First-principles data

fcc Cu by EAM (force field) → V/N 12 Å3/atom; vs lab value: volume 11.81 Å³/atom (diffraction)
In7P5As2 (#44), Imm2 order with 43% unlike pairs by GGA-PBEsol → formation energy from the elements -0.2 eV per atom
Ni (#227) by PET-OMat-S (machine-learned potential) → V/N 11 Å3/atom; vs lab value: Ni (Fm-3m): volume 10.94 Å³/atom (293 K, diffraction)
ordered Sc0.6In0.4N (#166) by vdW-DF-C09 → directionally averaged hole effective mass (harmonic mean) 0.411 m_0
Hf2Zr4C3N3 (C2/m) by GGA-PBEsol → DOS near E_F (about ±0.4 eV) 0.248 states/eV per atom
vacancy-ordered double perovskite Cs2TiCl6, at 4 GPa by GGA-PBE → electron band mass 2.21 m_0
WCoNi2 (#216) by GGA-PBEsol → calculated E_g 0.0 eV
ordered Hf0.5Ti0.5O2 (#12), +4.5% biaxial strain in the (001) plane by SevenNet-l3i5 (machine-learned potential) → E_strain 50.29 meV per atom, average of the two in-plane principal stresses (tension taken as positive) 12.15 GPa
CuAu-type NaBi by GGA-PBEsol → V/N 28 Å3/atom
ordered ZnTe0.5S0.25Se0.25 (#5), C2 order by PET-OMat-S (machine-learned potential) → Hill-averaged shear modulus G_H 24.61 GPa, polycrystalline Young's modulus (Hill) 63.50 GPa, highest phonon frequency at q = 0 for the cell used in the calculation 259.7 1/cm, relative energy vs. Amm2 ordering -1.956 meV per atom, Voigt-Reuss-Hill Poisson ratio ν_VRH 0.290, longitudinal acoustic velocity (polycrystalline average) 4.044 km/s
Cs4BiSbCl12 (P-3m1) by DFT-LDA (remark: doubtful: it includes the strain energy of another functional's geometry) → formation energy from the elements -1.5 eV per atom
ordered Ge0.5Sn0.5O2 (#65), +3% uniaxial strain along [010] by rigid-ion Morse (force field) → lowest optical-branch frequency at the BZ center (negative for an imaginary mode) 149.9 1/cm
ordered Si1.5Ge0.5C (#8), -0.8% biaxial strain in the (001) plane by GGA-PBEsol → cell length a 14.42 angstrom, cell parameter along the b axis 3.108 angstrom, cell parameter along the c axis 7.048 angstrom, density 3.900 g/cm^3, mean nearest-neighbour (NN) spacing 1.971 angstrom, minimum distance from C to its nearest neighbors 1.872 angstrom
Na3CuO3 (#136), -1.5% biaxial strain in the (110) plane by GGA-PBEsol → cell length a 9.136 angstrom, cell parameter along the c axis 4.369 angstrom, density 3.289 g/cm^3, mean nearest-neighbour (NN) spacing 2.008 angstrom, minimum distance from Cu to its nearest neighbors 1.819 angstrom, distance from Cu to its farthest first-shell neighbor 1.874 angstrom
ordered Sc0.5In0.5N (#166), at 4 GPa by PET-MAD-S 1.6+D3(BJ) (machine-learned potential) → lowest optical-branch frequency at the BZ center (negative for an imaginary mode) 168.2 1/cm
rutile SnO2 by GGA-PBE (remark: without LO-TO splitting) → top zone-centre optical mode 722 1/cm; vs lab value: highest zone-centre phonon 773 cm⁻¹ (rutile (cassiterite), Raman)
Mn5NiO8 (#1) by PBE+U → formation energy from the elements -1.9 eV per atom
beta-BiI, +3% biaxial strain in the (001) plane by revPBE+D3 → directionally averaged hole effective mass (harmonic mean) 0.577 m_0, E_strain 10.78 meV per atom, average of the two in-plane principal stresses (tension taken as positive) 1.294 GPa
YScIn2Al2N6 (#156), -0.5% uniaxial strain along [0001] by GGA-PBEsol → ⟨ε_⊥⟩ 0.101 %
HfVSe2Te2, two-dimensional (2D) nanosheet, +2% uniaxial strain along a shortest lattice vector by HSE → total magnetic moment per atom 0.3 μB per atom
ordered Cs0.5Li1.5O (#164) by GGA-PBE → calculated E_g 2.1 eV
ordered WS0.25Se1.75 (#8), -1.5% uniaxial strain along [100] by GFN1-xTB (tight binding) → V/N 18 Å3/atom
CuPt-type In0.5Ga0.5P, +0.5% uniaxial strain along [0001] by GGA-PBEsol → directionally averaged hole effective mass (harmonic mean) 0.155 m_0, E_strain 0.211 meV per atom, applied uniaxial stress (σ > 0 for tension) 0.658 GPa
Sr2TiMnO6 (#123), -0.8% biaxial strain in the (001) plane by GGA-PBEsol (remark: not the ground state) → cell length a 3.826 angstrom, cell parameter along the c axis 7.692 angstrom, density 5.515 g/cm^3, mean nearest-neighbour (NN) spacing 2.056 angstrom, minimum distance from O to its nearest neighbors 1.878 angstrom, distance from O to its farthest first-shell neighbor 1.968 angstrom
tetragonal CsPbI3, -2% biaxial strain in the (001) plane by GGA-PBE → directionally averaged hole effective mass (harmonic mean) 0.245 m_0, E_strain 3.711 meV per atom, average of the two in-plane principal stresses (tension taken as positive) -0.602 GPa
ordered NbReSe3.5Te0.5 (#6), +3% biaxial strain in the (001) plane, other dimensions held by optB88-vdW → DOS near E_F (about ±0.4 eV) 0.604 states/eV per atom
PdRuSi2 (#11), +2% biaxial strain in the (001) plane by MACE-MPA-0 (machine-learned potential) → V/N 15 Å3/atom
Sc5InN6 (#65), +1.5% biaxial strain in the (100) plane, other dimensions held by PET-OMAD-S (machine-learned potential) → E_strain 7.355 meV per atom, average of the two in-plane principal stresses (tension taken as positive) 6.606 GPa
ordered Sc0.5In0.25Al0.25N (#47) by HSE → calculated E_g 2.0 eV
CsKMgSe2 (#115) by PET-OMAD-S (machine-learned potential) (remark: without LO-TO splitting) → top zone-centre optical mode 255 1/cm
ordered W0.5Mo0.5SSe (#187), +1.5% biaxial strain in the (0001) plane by PET-OMat-S+D3(BJ) (machine-learned potential) (remark: without LO-TO splitting) → top zone-centre optical mode 446 1/cm
NaRb3H4 (Pmmm), -1% uniaxial strain along [010] by HSE06@PBE → calculated E_g 3.3 eV